Simulation summary

* ordered Si0.5Ge0.5 [P-3m1, trigonal], point defect Pb_Ge (next to 4 Si), 1 in 16: DFT (PBE) ΔE_sub 1.32 eV
* α-quartz SiO2(0001) surface, 5.5 Å film: TPSS (remark: doubtful: it includes the strain energy of another functional's geometry) γ_surf 2.38 J/m2 [lab value: SiO2 (quartz, P3121): mean surface energy = 0.78 J/m² (powder)]
* ZnCdNi4O8 [F-43m, cubic]: DFT (PBE) density of states within about 0.4 eV of the Fermi energy 0.507 states/eV per atom, spin polarization P close to the Fermi level 83.85 %, largest local magnetic moment (spin contribution) 0.764 μ_B
* Cd2MgSeTe2(11-20) surface [P3m1, trigonal], 4.5 Å film: DFT (PBE) calculated minimum direct band gap 2.178 eV
* ScAlO3 [R-3, rhombohedral]: rigid-ion Morse (force field) lowest zone-centre optic mode frequency (negative when imaginary) 239.1 1/cm
* ZnCd3TeSe3 [R3m, rhombohedral]: DFT-LDA heat of formation -0.50 eV per atom
* HfTaSe4 [C2/m, monoclinic], nanosheet, 1 layer: PBE+D3(BJ) mean distance to the closest neighbouring atom 2.619 Å, height difference Δz between the highest and lowest atoms 3.276 Å, a-axis length 3.576 Å, cell parameter along the b axis 6.220 Å
* KLiZnS2(100) surface [I-4m2, tetragonal], 7.8 Å film: DFT (PBEsol) ionization potential (IP) 5.42 eV
* LaPt2Zn [P63/mmc]: DFT (PBE) density of states within about 0.4 eV of the Fermi energy 0.456 states/eV per atom
* Be2Al3GaO8 [Pm, monoclinic]: MACE-MPA-0 (machine-learned potential) S-wave velocity of the polycrystalline material 4.423 km/s, Debye temperature from elastic constants 665.3 K
* NbAsP(100) surface [C2/m, monoclinic], 4.0 Å film: DFT-LDA (remark: doubtful: it includes the strain energy of another functional's geometry) γ_surf 1.66 J/m2
* LaLuO3, slab model of the (11-20) surface, about 8 Å thick (on the ordered crystal's own axes): DFT (PBE) a-axis length 5.996 Å, cell parameter along the b axis 6.519 Å, mean distance to the closest neighbouring atom 2.179 Å, height difference Δz between the highest and lowest atoms 6.018 Å
* rock-salt AgF [Fm-3m]: PET-MAD-S 1.6 (machine-learned potential) volume per atom 14.9 A^3/atom [lab value: volume = 14.89 Å³/atom (diffraction)]
* NaLiAl2O4 [C2/m], (010) surface, 7.1 Å film: DFT (r2SCAN) (remark: doubtful: it includes the strain energy of another functional's geometry) γ_surf 1.96 J/m2
* InAl2GaO6 [Cm, monoclinic]: DFT (PBEsol) volume per atom 11.0 A^3/atom
* ordered W0.5Mo0.5Si2 [Cmme, orthorhombic]: DFT (PBEsol) heat of formation -0.52 eV per atom
* Fe3Ni2, (110) film, about 8 Å thick ({321} on the underlying cubic axes), with Mn for the outermost Fe: DFT (PBE) magnetic moment 2.07 μ_B/atom
* Ge3H, nanosheet, with Br for the outermost H: PBE+D3(BJ) CBM depth below vacuum 5.27 eV
* Cd5ZnP2Bi2 [Cmmm, orthorhombic]: DFT (PBEsol) density of states within about 0.4 eV of the Fermi energy 0.174 states/eV per atom
* rocksalt SnSe(110) surface [Fm-3m, cubic], 8.4 Å film: SCAN calculated minimum direct band gap 0.909 eV [lab value: bulk SnSe (Pnma): smallest direct gap = 1.3 eV (bulk)]
* TeSe5 [P1, triclinic], neutral point defect Se_Te, 30-atom cell, Te-rich: PBE+rVV10L (remark: doubtful: it includes the strain energy of another functional's geometry) E_form 0.07 eV
* NiO [R-3m, rhombohedral], neutral point defect V_O, 28-atom cell: DFT (PBEsol) total spin magnetic moment of the cell 0.000 μ_B, largest local magnetic moment (spin contribution) 1.254 μ_B
* W3MoS6Se2 [Cm, monoclinic], nanosheet, 2 layers: PBE+D3(BJ) (remark: doubtful) CBM depth below vacuum 3.65 eV
* Ti2FeCo [P4/mmm, tetragonal], point defect Mn_Co, 25% Mn: DFT-LDA density of states within about 0.4 eV of the Fermi energy 0.721 states/eV per atom, total spin magnetic moment of the cell 0.014 μ_B, largest local magnetic moment (spin contribution) 0.005 μ_B